Formula, Space group, Case, Theory, Cell volume per atom [Å^3/atom], experiment
Ti2CoNiSi2, R3m, (0001) in-plane biaxial strain of +3%, r²SCAN+rVV10, 14.8, -
Ag2CdSiTe4, C2, -, PET-OMat-S (machine-learned potential), 32.5, -
Mg2RuH6, Fm-3m, pressurized to 3 GPa, PBEsol, 7.6, -
C4H3BrN2, P2_1/c, -, HSE06+D3(BJ), 12.4, "volume = 12.61 Å³/atom (193 K, diffraction)"